Simulation summary

Task: estimate the SevenNet-l3i5 (machine-learned potential) result for Hf4Zn2Ga5 [P2/m].
Answer: shear modulus (Hill average) 29.16 GPa, Young's modulus (Hill average) 80.17 GPa, Poisson's ratio (Hill average) 0.375, longitudinal speed of sound in a polycrystal 3.785 km/s, transverse speed of sound in a polycrystal 1.695 km/s and elastic Debye temperature 218.2 K

Q: What does WC give for rhombohedral AlCrF6 [R-3, no. 148] (remark: without LO-TO splitting)?
A: The top optical phonon is 667 cm-1.

In experiments on FeSn2 (I4/mcm), the ordered moment is 1.7 μB (for Fe, at 5 K).
Task: estimate the r²SCAN result for FeSn2 [I4/mcm].
Answer: density of states within about 0.2 eV of the Fermi level 0.428 states/eV per atom, spin polarisation near the Fermi level -4.76 % and largest spin moment on one atom 2.131 μB

Q: What does HSE06+D3(BJ) give for rhombohedral SSe2Y2 [R3m, no. 160] (constrained to the Bi2SSe2 lattice)?
A: The theoretical band gap is 2.76 eV.

Task: estimate the PET-OMat-S (machine-learned potential) result for Zn4TeSSe2 [Pm] (Pm order with 46% unlike pairs).
Answer: volume 24.2 Å³/atom

Task: estimate the PET-MAD-S 1.6+D3(BJ) (machine-learned potential) result for monoclinic MgSSeZn [Pm, no. 6] (+1.6% isotropic strain within the (001) plane).
Answer: energy relative to the unstrained cell 4.011 meV/atom and mean in-plane stress, positive in tension 1.783 GPa

Q: What does GGA-PBEsol give for tetragonal Au5In2Sn [I4/mmm, no. 139]?
A: The volume is 19.4 Å³/atom.

Task: estimate the HSE06+D3(BJ) result for C2H7ClN4O5 [P21/c].
Answer: theoretical smallest direct gap 6.769 eV

Q: What does r²SCAN give for D03 Mn3Ga [Fm-3m] (remark: not the ground state)?
A: The bulk modulus is 115 GPa.

Task: estimate the HSE result for InGa6N4As3 [R3m].
Answer: theoretical band gap 0.00 eV

Q: What does AM05 give for rhombohedral F3H6O3V [R3m, no. 160] (remark: doubtful: it includes the strain energy of another functional's geometry)?
A: The energy of formation is -1.58 eV/atom.

Task: estimate the r²SCAN result for triclinic Ag2BiNi6SbSn4 [P1, no. 1].
Answer: density 9.229 g/cm³, mean distance to the nearest neighbour 2.584 Å, lattice constant a 6.371 Å, lattice constant b 6.681 Å, lattice constant c 6.685 Å and mean distance from the Ag site to its first shell of neighbours 2.848 Å